Computed values

Calculations on KO$_3$Br [R3m, rhombohedral] (-1% isotropic strain within the (0001) plane) with PBE+D3 yield a hole conductivity effective mass (directional harmonic mean) of 1.784 mₑ, a strain energy of 0.598 meV per atom and an average in-plane stress (tensile positive) of -0.482 GPa.

With HSE06@PBE, we obtain for the potassium lanthanum zirconium oxide KLaZr$_2$O$_6$ [I$\bar{4}$2m, tetragonal] (-2.4% isotropic strain within the (001) plane) a calculated E$_g$ of 5.90 eV.

Calculations on the hafnium titanium nitride Hf$_3$TiN$_4$ [Cmmm, orthorhombic] (+2% isotropic strain within the (100) plane) with r²SCAN yield a distance from Hf to its farthest first-shell neighbor of 2.274 angstrom and an out-of-plane strain ε$_⊥$ for the (100) orientation of -1.253 %.

With PBEsol, we obtain for MgSiN$_2$ [R$\bar{3}$m, rhombohedral] a lattice parameter along the a axis of 2.831 angstrom, a cell parameter along the c axis of 14.57 angstrom, a ρ$_{calc}$ of 3.959 g/cm^3 and an average distance from each atom to its closest neighbor of 1.985 angstrom. Measurements on it find a = 2.838, c = 14.558 Å (powder). Measurements on MgSiN2 (Pna21) find a density of 3140 kg/m³ (ceramic, 300 K).

With PBEsol, we obtain for the cadmium magnesium telluride CdMgTe$_2$ [P3m1, trigonal] (at 1.5 GPa) an electron band mass of 0.12 mₑ.

With PBE+U, we obtain for EuMn6Fe6B6 [R-3m] a formation energy per atom of -0.19 eV/atom.

With LDA, we obtain for a sheet of MoReSe4 (+0.8% uniaxial strain in its plane, at right angles to a shortest lattice vector) a WF of 4.64 eV.

With PBE, we obtain for the beryllium zinc selenide BeZnSe$_2$ [P3m1, trigonal] (+1.5% [0001]/[11$\bar{2}$0] shear strain) an average distance from each atom to its closest neighbor of 2.307 angstrom, a shortest Se nearest-neighbour distance of 2.240 angstrom and a distance from Se to its farthest first-shell neighbor of 2.466 angstrom.

Calculations on LiAg$_2$ intermetallic [Fd$\bar{3}$m, cubic] with MACE-MPA-0 (machine-learned potential) yield a Hill shear modulus of 21.40 GPa, an E$_{Hill}$ of 55.67 GPa, an elastic stiffness c11 of 64.07 GPa, an elastic stiffness c12 of 37.66 GPa and an elastic stiffness c44 of 29.59 GPa.

Calculations on a sheet of Ti2S3Se (on the lattice of Hf2S3Se) with r²SCAN yield an average distance from each atom to its closest neighbor of 2.435 angstrom, a height difference Δz between the highest and lowest atoms of 2.768 angstrom and a Ti-site bond length averaged over the 6 nearest neighbours of 2.513 angstrom.

Calculations on nitratine (NaNO$_3$) [R$\bar{3}$c, rhombohedral] (+2.4% isotropic strain within the (0001) plane) with HSE06@PBE yield a calculated E$_g$ of 5.22 eV.

With PBEsol, we obtain for In$_3$AuSn intermetallic [Cm, monoclinic] (biaxially strained by +2.4% in the (001) plane, cell otherwise fixed) a DOS near E$_F$ (about ±0.2 eV) of 0.397 states/eV per atom and an average in-plane stress (tensile positive) of 2.843 GPa.

Calculations on Fe3Ni2 [P4/mmm] (-1.2% biaxial strain in the (001) plane) with PBE yield an out-of-plane strain ε$_⊥$ for the (001) orientation of 1.177 %.

With PBEsol, we obtain for the rhodium boride Rh$_5$B$_4$ [P6$_3$/mmc, hexagonal] (at 2 GPa) a dilatation ΔV/V of -0.713 %.

With PBEsol, we obtain for the gallium aluminum phosphide Ga$_7$AlP$_8$ [P$\bar{4}$m2, tetragonal] (-1.2% isotropic strain within the (001) plane) an electron band mass of 0.32 mₑ.

With MACE-MPA-0 (machine-learned potential), we obtain for the magnesium cadmium oxide Mg$_3$Cd$_5$O$_8$ [Pm, monoclinic] a K$_0$ of 92 GPa.

Calculations on In2GaAlO6 [R3] with HSE06@PBE yield a calculated E$_g$ of 3.76 eV.

With PBE, we obtain for Mg$_2$Cd$_2$Se$_3$Te [P3m1, trigonal] (remark: doubtful) a total (electronic + ionic) dielectric constant of 9.5.

Calculations on orthorhombic PtSi [Pnma] with SCAN (remark: doubtful: it includes the strain energy of another functional's geometry) yield a formation energy per atom of -0.82 eV/atom. When it is measured, the formation enthalpy is -120 kJ/mol (298.15 K).

With MACE-MPA-0 (machine-learned potential), we obtain for SnSiO$_4$ [Pc, monoclinic] (+1% isotropic strain within the (001) plane) a volume per atom of 16.6 Å³/atom.

With MS2, we obtain for the hafnium nitride HfN [P6$_3$mc, hexagonal] a volume per atom of 14.4 Å³/atom. Experimentally, HfN (Fm-3m) has a volume of 11.53 Å³/atom (diffraction).

Calculations on Sn$_2$GePb [Pmm2, orthorhombic] with PET-MAD-S 1.6 (machine-learned potential) yield a formation energy per atom of 0.11 eV/atom.

Calculations on Heusler Co$_2$MnSi [Fm$\bar{3}$m, cubic] with LAK yield a magnetization M of 1.25 μ_B/atom. Measurements on it find a saturation moment per atom of 1.27 μB (full-Heusler, bulk).

Calculations on PI$_3$ [P6$_3$, hexagonal] with GW (G₀W₀@PBE) yield a calculated lowest direct band-gap energy E$_{dir}$ of 3.255 eV.